Computed values

rhombohedral Rh2Co3(10-11) [R-3m, rhombohedral], film thickness 11.2 Å
functional: r2SCAN
average distance from each atom to its closest neighbor: 2.469 Å
slab thickness between the outermost nuclei: 10.74 Å
shortest interatomic distance: 2.353 Å

Cd4ZnS3Se2 [Cm]
functional: BEEF-vdW
remark: doubtful: it includes the strain energy of another functional's geometry
formation enthalpy: -0.67 eV atom⁻¹

rhombohedral CsO3Br(11-20) [R3m, rhombohedral], film thickness 16.1 Å
functional: r2SCAN
ionization potential (IP): 6.86 eV

cubic Ti3Zn3N [Fd-3m, cubic], indium dopant on a zinc site (6-fold site), 1-in-12 replacement
functional: r2SCAN
substitution energy: 0.56 eV

orthorhombic MgZn3Te4 [Amm2, orthorhombic]
functional: HSE12s
calculated width of the largest electronic gap close to EF: 2.294 eV
calculated energy separation between the highest filled and lowest empty states: 2.294 eV
experiment: MgZn3Te4 (alloy, F-43m): band gap = 2.4 eV (UV-vis-NIR transmittance)

tetragonal TiAgCuAl9 [P4mm, tetragonal], neutral silver antisite on the aluminum site (next to 8 Al and 4 Ti), calculated in a cell of 24 atoms
functional: HSE06
density of states N(E) averaged over approximately EF ± 0.4 eV: 0.346 states/eV per atom

1T-platinum(IV) selenide [P-3m1, trigonal], sodium dopant on a platinum site, 1-in-18 replacement
functional: r2SCAN+SOC
remark: doubtful: it includes the strain energy of another functional's geometry
substitution energy: 1.16 eV

tetragonal Mg2TiPd9 [P4/mmm, tetragonal], neutral palladium antisite on the magnesium site, calculated in a cell of 48 atoms
functional: r2SCAN
average outward breathing displacement of the defect's nearest neighbours: -0.011 Å
largest displacement magnitude among host-lattice atoms: 0.052 Å

orthorhombic Zr3IrN [Cmcm, orthorhombic]
functional: vdW-DF-cx
density of states N(E) averaged over approximately EF ± 0.4 eV: 0.617 states/eV per atom

trigonal CdZn2S3(10-10) [P31m, trigonal], film thickness 11.7 Å
functional: r2SCAN+D3(BJ)-ATM
ionization potential (IP): 6.22 eV

rhombohedral Ga3B2P5 [R3m, rhombohedral], neutral boron vacancy defect (site 2 of 2), 30-atom supercell, referenced to the pure elements
functional: PET-MAD-S 1.6 (machine-learned potential)
formation energy: 1.92 eV

LaAuAsH [P3m1], (11-20) surface, 6.5 Å film
functional: PBEsol
EA: 3.93 eV